Simulation summary

GFN1-xTB (tight binding) gives ordered In0.5Ga1.5O3 (Cm) (-3% uniaxial strain along [100]) a volume per atom of 11.7 A^3/atom.

PBE gives Ti2NiAl5 intermetallic (P2) a volume per atom of 15.5 A^3/atom.

In the lab, GeSe (Pnma) at ambient pressure shows a volume of 22.91 Å³/atom (diffraction). r2SCAN gives GeSe (germanium(II) selenide) (Ibam) (at 2 GPa) a volume per atom of 23.2 A^3/atom.

When Pd2Si (P-62m) at ambient pressure is measured, the volume is 13.94 Å³/atom (diffraction). PET-OMat-S (machine-learned potential) gives Pd2Si (dipalladium silicide) (P63/mmc) (at 10 GPa) a volume per atom of 13.7 A^3/atom.

MACE-MPA-0 (machine-learned potential) predicts that Mo2Cr2CN3 (P3m1) has a volume per atom of 9.3 A^3/atom.

PBE predicts that the tantalum vanadium molybdenum phosphide Ta2VMoP4 (Pm) has a volume per atom of 15.2 A^3/atom.

MACE-MPA-0 (machine-learned potential) predicts that TaNbCN (R3m) (+1% biaxial strain in the (0001) plane) has a volume per atom of 11.3 A^3/atom.

PBE predicts that In2TeP (R-3m) has a volume per atom of 25.5 A^3/atom.

PBE+U gives Mg4MnO5 (P3m1) a volume per atom of 12.6 A^3/atom.

PBEsol predicts that Co2PtAl intermetallic (Pmmm) (-1.6% biaxial strain in the (100) plane) has a volume per atom of 12.0 A^3/atom.

PBE predicts that the hafnium vanadium nitride HfVN2 (P-3m1) has a volume per atom of 10.7 A^3/atom.

PBE gives CaYAl8 intermetallic (Cmmm) a volume per atom of 20.5 A^3/atom.